formula & space group & theory & E$_f$ [eV/atom] & observed \\
\hline
RuZr$_6$Te$_2$ & No. 189 & r2SCAN & -0.7 & - \\
Ga(SO$_4$)F & No. 15 & r2SCAN & -1.9 & - \\
NbCsB$_2$O$_6$ & No. 31 & r2SCAN & -2.7 & - \\
CoMoP$_2$ & No. 194 & r2SCAN & -0.6 & - \\
MgBaAsF & No. 129 & r2SCAN & -2.3 & - \\
pyrochlore Y2Ge2O7 & Fd-3m & r2SCAN & -2.9 & - \\
ε-Sn$_2$Au & - & r2SCAN & -0.1 & formation enthalpy = -42.43 kJ/mol (ε, 273 K) \\
CaGeF$_6$ & No. 148 & r2SCAN & -3.3 & - \\
W$_3$Se$_2$S$_4$ & No. 187 & r2SCAN+rVV10 & -0.8 & - \\
iseite (Mo$_3$Mn$_2$O$_8$) & - & r2SCAN+U & -2.0 & - \\
Al$_2$BaSe$_4$ & No. 66 & r2SCAN+rVV10 & -1.5 & - \\
ThNI & No. 129 & r2SCAN+rVV10 & -2.1 & - \\
Te$_2$Se & No. 160 & r2SCAN+rVV10 & 0.0 & - \\
MgS$_2$ & No. 205 & r2SCAN & -1.1 & - \\
Al$_2$Ga$_2$As$_2$O$_9$ & No. 55 & r2SCAN & -2.2 & - \\
Zr$_2$Y$_2$O$_7$ & No. 227 & r2SCAN & -3.8 & Zr2Y2O7 (Fm-3m): formation enthalpy = -985.18 kcal/mol (298 K) \\
Li$_2$Cs$_2$SiO$_4$ & No. 2 & r2SCAN & -2.4 & - \\
PrCsS$_2$ & No. 166 & r2SCAN+rVV10 & -2.1 & - \\
β-Cu$_2$As$_2$O$_7$ & - & r2SCAN & -1.1 & - \\
MnZn$_4$O$_5$ & No. 156 & r2SCAN+U & -1.8 & - \\
Zr$_5$Sc$_2$O$_{13}$ & No. 146 & r2SCAN & -3.7 & - \\
Ni$_2$BiYO$_6$ & No. 146 & r2SCAN+U & -1.8 & - \\
InScZnS$_4$ & No. 74 & r2SCAN & -1.3 & - \\
Rh$_3$CaB$_2$ & No. 191 & r2SCAN & -0.7 & - \\
Ba2SnSe2S2 & P21/m & r2SCAN+rVV10 & -1.7 & - \\
ThP$_2$S$_6$ & No. 84 & r2SCAN+rVV10 & -1.0 & - \\
BeGeN2 & I-42d & r2SCAN & -0.8 & - \\
WBiO$_4$ & No. 63 & r2SCAN+U & -1.9 & - \\
RhAs$_3$ & No. 204 & r2SCAN & -0.5 & - \\
thiospinel CoNi$_2$S$_4$ & No. 227 & r2SCAN & -0.5 & - \\
RuGaFeO$_6$ & No. 163 & r2SCAN+U & -1.4 & - \\
anti-rutile Ti$_2$N & - & r2SCAN & -1.5 & formation enthalpy = -397.4 kJ/mol (handbook value quoted as experimental) \\